How well do first-principles methods describe LiMoS2 (P-1)?

Volume
- calculated, r²SCANh: 15.3 Å³/atom
- calculated, r²SCAN+rVV10: 15.23 Å³/atom
- calculated, r2SCAN meta-GGA: 15.41 Å³/atom
- measured: 15.02 Å³/atom (diffraction)